Simulation summary

1. Pt6CoMn [P4mm]: MACE-MPA-0 (machine-learned potential) K_0 238 GPa
2. Sn4Au3Ba2As [P-4m2]: PBEsol K_0 66 GPa
3. NiCr4InSe8 [F-43m]: MACE-MPA-0 (machine-learned potential) K_0 65 GPa
4. NiAg [P4/mmm]: SevenNet-l3i5 (machine-learned potential) K_0 133 GPa
5. B5Al2Sb7 [I-4m2]: PET-OMat-S (machine-learned potential) K_0 77 GPa
6. GaPtMg2O6 [R3]: SevenNet-l3i5 (machine-learned potential) K_0 156 GPa
7. Bi3O4Cl [P4/mmm]: PBEsol K_0 72 GPa
8. Mo4AlGeC2 [P-6m2]: r²SCAN K_0 210 GPa
9. NbLi3O4 [I-42m]: PBEsol K_0 63 GPa
10. BiO2 [C2/c]: PBEsol K_0 87 GPa
11. InPbSb [R3m]: PET-OMAD-S (machine-learned potential) K_0 36 GPa
12. NbN [Fm-3m]: PBEsol K_0 336 GPa; vs experimental value: bulk modulus 292 GPa (single crystal, from measured single-crystal elastic constants)